Computed values

In the lab, SrH2 (distorted PbCl2 type, Pnma) shows a density of 3.27 g/cm³. DFT (PBE) gives SrH2 (Fm-3m, #225) a cell parameter a of 5.870 Å, a volumetric mass density of 2.943 g/cm^3, an average nearest-neighbor distance of 2.542 Å and a min. internuclear distance of 2.542 Å.
r²SCAN+rVV10 gives W4S4Se3Te (Pm) a cell parameter a of 5.627 Å, a lattice parameter b of 3.267 Å, a cell parameter along the c axis of 13.15 Å and a conventional unit cell angle β of 90.69 degrees.
DFT (PBE) predicts that a Ca atom occupying a Na lattice site in Cs2NaInF6 (Fm-3m, #225) (on 1 of 4 sublattice sites) has a cell parameter a of 9.105 Å, a mean dopant-site bond length (CN = 6) of 2.305 Å and a relative change in volume per atom of 1.401 %.
DFT (PBEsol) gives Y2ScInN4 (R-3m, #166) a cell parameter a of 3.354 Å, a cell parameter along the c axis of 32.17 Å, a volumetric mass density of 6.255 g/cm^3, an average nearest-neighbor distance of 2.339 Å and a min. internuclear distance of 2.313 Å.
DFT (PBE) predicts that a Mo atom occupying a Ti lattice site (site 2 of 2) in ZrTi2H3 (Pm, #6) (on 1 of 8 sublattice sites) has a cell parameter a of 3.740 Å, a lattice parameter b of 4.828 Å, a cell parameter along the c axis of 7.372 Å, a mean dopant-site bond length (CN = 4) of 1.865 Å and a relative change in volume per atom of -2.789 %.
In the lab, TiO2 (P21/c) shows a density of 4.72 g/cm³ (akaogiite). r2SCAN meta-GGA gives baddeleyite-type TiO2 a cell parameter a of 4.810 Å, a lattice parameter b of 4.876 Å, a cell parameter along the c axis of 5.038 Å, a volumetric mass density of 4.557 g/cm^3, an average nearest-neighbor distance of 1.919 Å and a conventional unit cell angle β of 99.84 degrees.
DFT (PBEsol) predicts that Pt2GeSi (Pmn21) has a cell parameter a of 3.626 Å, a lattice parameter b of 5.707 Å, a cell parameter along the c axis of 6.015 Å, a volumetric mass density of 13.10 g/cm^3, an average nearest-neighbor distance of 2.461 Å and a min. internuclear distance of 2.424 Å.
r2SCAN meta-GGA gives a C atom occupying a N lattice site (site 4 of 4) in Al3N2P (P3m1, #156) (25% C substitution) a cell parameter a of 3.291 Å, a cell parameter along the c axis of 17.08 Å, a mean dopant-site bond length (CN = 4) of 1.941 Å and a relative change in volume per atom of 0.945 %.
In the lab, FeCo2Ge (Fm-3m) shows a = 5.743 Å (powder X-ray diffraction). DFT (PBEsol) predicts that Heusler FeCo2Ge has a cell parameter a of 5.666 Å, a volumetric mass density of 8.998 g/cm^3, an average nearest-neighbor distance of 2.453 Å and a min. internuclear distance of 2.453 Å.
DFT (PBE) gives Sr2CrVO6 (Fm-3m, #225) a cell parameter a of 7.731 Å.
DFT (PBE) predicts that CoNi2Al3 (Cmmm) has a cell parameter a of 4.085 Å, a lattice parameter b of 12.27 Å and a cell parameter along the c axis of 2.862 Å.
DFT (PBE) gives an Al atom occupying a Sn lattice site in ordered Sn0.125Si0.875 (R3, #146) (12.5% Al substitution) a cell parameter a of 9.730 Å, a cell parameter along the c axis of 5.798 Å, a mean dopant-site bond length (CN = 4) of 2.505 Å and a relative change in volume per atom of -0.346 %.
DFT (PBE) predicts that MoGeSi (I4mm, #107) has a cell parameter a of 3.278 Å, a cell parameter along the c axis of 8.087 Å, a volumetric mass density of 7.518 g/cm^3, an average nearest-neighbor distance of 2.638 Å and a min. internuclear distance of 2.635 Å.
DFT (PBEsol) predicts that a Zn atom occupying a Ga lattice site (site 1 of 2) in InGa2Al2As5 (Cm, #8) (on 1 of 6 sublattice sites) has a cell parameter a of 7.034 Å, a lattice parameter b of 4.066 Å, a cell parameter along the c axis of 16.78 Å, a mean dopant-site bond length (CN = 4) of 2.440 Å and a relative change in volume per atom of -0.420 %.
PBE+D3(BJ) predicts that ordered In0.5Ga0.5Se (P6_3mc, #186) has a cell parameter a of 3.892 Å, a cell parameter along the c axis of 16.41 Å, a volumetric mass density of 5.283 g/cm^3, an average nearest-neighbor distance of 2.570 Å and a mean layer spacing of 8.207 Å.
DFT (PBEsol) predicts that a (110) film of AlCu (about 14 Å thick) has a cell parameter a of 3.236 Å, a lattice parameter b of 4.010 Å, an average nearest-neighbor distance of 2.556 Å and an out-of-plane distance between the outermost atoms of 12.29 Å.